1. NpS in Fm-3m: DFT-LDA volume 19.3 Å³ per atom
2. carbon dioxide (CO2) in P4_2/mnm, P42/mnm before relaxation: rVV10 energy relative to the R-3c structure -1.75 meV/atom
3. tritin tetroxide (Sn3O4) in P2_1/c, -1.5% strain applied along the [001] axis: LAK hole mass (harmonic mean over directions) 2.445 m_e
4. RhNi6Ag in P4/mmm: optPBE-vdW magnetic moment 0.53 μB per atom
5. Mg3Pb3Se5Te in P3m1, with the lattice vectors of Mg3Cd3Se5Te: HSE06 hybrid DFT calculated band gap 1.23 eV
6. Cu2CdSnO4 in Imm2: SevenNet-0 (machine-learned potential) (remark: not the ground state; without LO-TO splitting) highest zone-center phonon 507 cm⁻¹
7. Ni3In4Sn in P4mm, +2.25% uniaxial strain along [110]: SevenNet-0 (machine-learned potential) energy relative to the unstrained cell 1.344 meV/atom, uniaxial stress, positive in tension 1.011 GPa
8. CaIrFeGe2 in I-4m2: DFT-LDA volume 16.4 Å³ per atom
9. germanium disulfide (GeS2) in P3_121: HSE06+D3(BJ) calculated smallest direct gap 3.063 eV
10. germanium (Ge) in Pm-3n: MACE-MPA-0 (machine-learned potential) volume 19.9 Å³ per atom; vs experimental value: Ge (Fd-3m): volume 22.63 Å³/atom (diffraction)
11. ordered Ba0.5Ca0.5Ta0.5Nb0.5O3 in F-43m: SOGGA density of states within about 0.2 eV of the Fermi level 0.248 states/eV per atom
12. LaIrGa2 in Cmcm: DFT (PBEsol) volume 20.4 Å³ per atom